Computed values

Calculations on Be2Hg4TeSe5 in Cm with r2SCAN yield a mean atomic volume of 26 Å^3/atom.

Calculations on CuAl2-type AgIn₂ ((001) in-plane biaxial strain of -2%) with r2SCAN yield a mean atomic volume of 22 Å^3/atom. In the lab, unstrained AgIn2 (I4/mcm) shows a volume of 22.17 Å³/atom (diffraction).

Calculations on trigonal ZrTaSnS₆ in P3m1 (under 2 GPa pressure) with LDA yield a mean atomic volume of 19 Å^3/atom.

Calculations on Ru4Al9In3 in P2/m with PBEsol yield a mean atomic volume of 18 Å^3/atom.

With HSE06, we obtain for monoclinic Ga₂InNSb₂ in Cm a mean atomic volume of 23 Å^3/atom.

Calculations on W3Rh5 in Amm2 (at 1.5 GPa) with PBEsol yield a mean atomic volume of 14 Å^3/atom.

Calculations on trigonal ZnCd₅Te₆ in P31m with PBEsol yield a mean atomic volume of 33 Å^3/atom.

Calculations on rhombohedral ordered CdS₀.₅Se₀.₅ in R3m ((0001) in-plane biaxial strain of -3%) with r2SCAN yield a mean atomic volume of 26 Å^3/atom.

Calculations on CuAu-ordered CuAlSe₂ (+1.6% [110] uniaxial strain) with vdW-DF-cx yield a mean atomic volume of 21 Å^3/atom. Experiment gives unstrained CuAlSe2 (I-42d) a volume of 21.54 Å³/atom (diffraction).

With SevenNet-l3i5 (machine-learned potential), we obtain for NiCuGaAl in F-43m a mean atomic volume of 13 Å^3/atom.

With MACE-MPA-0 (machine-learned potential), we obtain for trigonal WMoRhAl₉ in P312 a mean atomic volume of 15 Å^3/atom.

With PBEsol, we obtain for tetragonal ordered Mg₀.₅Cd₀.₅Se in P4̄m2 ((001) in-plane biaxial strain of -2.4%) a mean atomic volume of 27 Å^3/atom.